Ir5Rh4 (1 0 0) surface (I4/mmm, No. 139), 16.1 Å slab
functional: r2SCAN+SOC
theoretical band gap E_g: 0.00 eV

ZrAu6Ag (C2/m, No. 12)
functional: r2SCAN
lattice constant a: 9.197 Å
lattice parameter b: 4.167 Å
lattice parameter c: 8.443 Å

Ca2Sn3O8 (C2/m), Ta substituting for Sn (site 1 of 2), 1 in 6
functional: HSE06
substitution energy: -2.41 eV

KNaCdSnS4 (I-4), (100) surface, 17.4 Å film
functional: PET-OMat-S+D3(BJ) (machine-learned potential)
surface energy γ: 0.44 J m⁻²

fergusonite-type YVO4, W incorporated on the Y sublattice (W_Y), 1 of 4 replaced
functional: r2SCAN
lattice constant a: 6.709 Å
lattice parameter b: 10.84 Å
lattice parameter c: 4.819 Å
average of the 8 shortest interatomic distances from the doping site: 2.084 Å
volume change per atom: -6.845 %

In5GaTeSe5 (P3m1, No. 156), neutral antisite Ga on the In sublattice (GaIn) (site 4 of 5), 36-atom supercell, referenced to the pure elements
functional: rVV10
E_f: -0.05 eV

ZrTi2VN4 (11-20) surface (R-3m, No. 166), 7.5 Å slab
functional: HISS
theoretical band gap E_g: 0.00 eV

inverse perovskite Sr3GeO (0 0 1) surface (Pnma, No. 62), 10.6 Å slab
functional: MACE-MPA-0 (machine-learned potential)
surface energy γ: 0.51 J m⁻²

Ag2CdGeS4 (Pmn21), Si substituting for Ge, 1 in 4
functional: PET-OMat-S (machine-learned potential)
substitution energy: -0.91 eV

MgGe2I6 (C2/m, No. 12), 2D form, 2L
functional: HSE06
theoretical minimum direct energy gap: 3.048 eV

CrRu3 (10-10) surface (P6_3/mmc, No. 194), 11.5 Å slab
functional: HSE06
remark: doubtful: it includes the strain energy of another functional's geometry
surface energy γ: 2.73 J m⁻²

YNi2GeP (I4mm), neutral Y-on-Ni antisite, 25-atom cell
functional: LDA
density of states N(E) averaged over approximately E_F ± 0.4 eV: 0.407 states/eV per atom

TiFe4Zn (F-43m, No. 216), Mg incorporated on the Zn sublattice (MgZn), 1 of 4 replaced
functional: PBEsol
remark: doubtful
density of states N(E) averaged over approximately E_F ± 0.4 eV: 0.800 states/eV per atom
spin polarization near the Fermi level: 4.04 %
net spin magnetization integrated over the cell: 21.64 μB
maximum site-projected spin moment: 1.591 μB

ordered Zr0.5Ti0.5O2 (Pmc2_1, No. 26)
functional: r2SCAN
remark: doubtful: the cell and its end members may not have kept one structure
excess enthalpy over a mechanical mixture of Pnma TiO2 and Pnma ZrO2: 38.99 meV atom⁻¹

Pb4SnSe3S2 (Cm, No. 8)
functional: PBEsol
cell volume per atom: 26.9 Å³ per atom

Ni2Al2Se5 (P-3m1, No. 164), 2D form, 2L
functional: HSE06
remark: not the ground state; doubtful
theoretical band gap E_g: 0.00 eV

BaMg4In8 (C2/m, No. 12), neutral Mg interstitial (Mg_i), periodic cell with 26 atoms
functional: MS1
remark: doubtful
density of states N(E) averaged over approximately E_F ± 0.4 eV: 0.377 states/eV per atom

Tl4InBr5 (I4/m), (110) surface, 7.3 Å film
functional: PBEsol
ionization energy: 4.86 eV

perovskite NaFeF3
functional: WC
density of states N(E) averaged over approximately E_F ± 0.4 eV: 0.615 states/eV per atom
spin polarization near the Fermi level: -100 %
maximum site-projected spin moment: 3.666 μB
experimental value: ordered moment = 4.246 μB (for Fe, 2 K, neutron powder diffraction)

ordered HgSe0.4Te0.6 (1 0 0) surface (I-4m2, No. 119), 9.0 Å slab
functional: r2SCAN
mean NN distance: 2.686 Å
geometric slab thickness excluding atomic radii: 7.723 Å
shortest interatomic distance: 2.602 Å

Ni6In2C (1 1 1) surface (Fm-3m, No. 225), 8.6 Å slab
functional: r2SCAN+rVV10
density of states N(E) averaged over approximately E_F ± 0.2 eV: 0.530 states/eV per atom

Sr2CaGa2Ge2 (Immm, No. 71), neutral Ca vacancy defect (VCa), periodic cell with 35 atoms
functional: vdW-DF
density of states N(E) averaged over approximately E_F ± 0.4 eV: 0.270 states/eV per atom

MgCdZnTe3 (0 1 0) surface (Imm2, No. 44), 8.9 Å slab
functional: HSE06
EA: 3.32 eV

Ca2Rh4GaSn3 (C222), Bi substituting for Sn (4-fold site), 1 in 9
functional: PBEsol
substitution energy: 0.81 eV

ordered Mg0.5Zn0.5TiPd2 (R-3m, No. 166), neutral Mg vacancy defect (VMg), periodic cell with 32 atoms
functional: HISS
density of states N(E) averaged over approximately E_F ± 0.4 eV: 0.593 states/eV per atom

CaAgBi (10-10) surface (P6_3mc, No. 186), 4.2 Å slab
functional: LDA
remark: doubtful: it includes the strain energy of another functional's geometry
surface energy γ: 0.89 J m⁻²

Zr6RuTe2 (P-62m, No. 189)
functional: rMS-RPBEl
ΔH_f: -0.65 eV/atom

BaCuAgO2 (C2/c, No. 15)
functional: MS2
remark: doubtful: it includes the strain energy of another functional's geometry
excess enthalpy over a mechanical mixture of I41/amd BaCu2O2 and I41/amd BaAg2O2: -10.26 meV atom⁻¹

V5W11 (P4/mmm, No. 123), neutral antisite W on the vanadium sublattice (W_V) (site 2 of 3), 32-atom supercell, W-rich conditions
functional: PBEsol
E_f: -0.16 eV

Pb5CdSe3Te3 (Pmm2), Sb substituting for Pb (site 3 of 5), 1 in 10
functional: HSE06
theoretical maximum gap around the Fermi energy: 0.623 eV
theoretical gap between the highest occupied and lowest unoccupied levels: 0.000 eV

FeAlSi (I4mm, No. 107)
functional: HSE06
density of states N(E) averaged over approximately E_F ± 0.4 eV: 0.116 states/eV per atom
spin polarization near the Fermi level: 99.65 %
maximum site-projected spin moment: 1.474 μB

ordered W0.5Mo0.5S1.5Te0.5 (Pm, No. 6), 2D form, number of layers: 1
functional: G0W0+BSE
binding energy of the lowest zero-momentum exciton: 0.513 eV
optical gap (lowest bright exciton): 1.807 eV